At the PBE0 level, Rb2FeO4 [Cmcm] shows a maximum local spin moment of 1.542 Bohr magnetons.
According to PBEsol, Pt4PdNi [Cmmm, #65] has a magnetization M of 0.18 μB/atom.
Measurements on BiNbO4 (P-1) find an optical gap of 3.36 eV (at an unstated temperature, by diffuse reflectance, on a polycrystal). At the PBEsol level, triclinic bismuth niobate ((010)-plane biaxial strain: +1%, cell clamped out of plane) shows a computed minimum direct band gap of 2.702 eV.
At the mBEEF level, Fe5Co2 [C2/m, #12] (+3% [010] uniaxial strain) shows a magnetization M of 2.41 μB/atom.
When unstrained Ru (hcp, P63/mmc) is measured, the density is 12.3 g/cm³ (300 K). According to r²SCAN, Ru [Fm-3m] (-0.5% biaxial strain in the (111) plane) has an a-axis lattice constant of 3.776 Å, a density ρ of 12.47 g/cm3, an average distance from each atom to its closest neighbor of 2.663 Å, a shortest Ru–X distance (X in the first shell) of 2.663 Å, a longest Ru bond length in the first coordination shell of 2.677 Å and an ε_⊥ (normal to the (111) plane) of 0.266 %.
At the HSE06 level, CdZrN2 [I4_1/amd, #141] (+1.5% strain along [001], no Poisson relaxation) shows a computed bandgap energy of 1.44 eV.
According to PBEsol, PbCd4S3Se2 [C2/m, #12] has a mean atomic volume of 21.9 Å3/atom.
According to mBEEF, ordered GaSi0.5Ge0.5O3 [P31m, #157] (pressure: 12 GPa) has a harmonic mean of the directional hole effective masses of 0.956 m0.